Computed values

## BeZnSi2P4 in I-4, copper substituting for zinc, substituted fraction x = 1/4
vdW-DF2 results
computed maximum bandgap in the neighbourhood of the Fermi energy: 1.402 eV
computed ε(lowest unoccupied) − ε(highest occupied): 0.000 eV

## zinc-blende SiC, gold substituting for silicon, substituted fraction x = 1/27
PBEsol+D3 results
remark: doubtful
computed maximum bandgap in the neighbourhood of the Fermi energy: 0.430 eV
experimental value: undoped SiC (cubic, F-43m): band gap 2.42 eV

## SiO2 in P6322, selenium substituting for silicon, substituted fraction x = 1/12
HSE results
computed maximum bandgap in the neighbourhood of the Fermi energy: 4.850 eV
computed ε(lowest unoccupied) − ε(highest occupied): 4.850 eV
experimental value: undoped SiO2 (phase not stated): band gap 9.0 eV (300 K)

## BaCu2GeSe4 in P3121
HSE results
computed maximum bandgap in the neighbourhood of the Fermi energy: 1.629 eV
computed ε(lowest unoccupied) − ε(highest occupied): 1.629 eV
experimental value: band gap 1.88 eV (powder)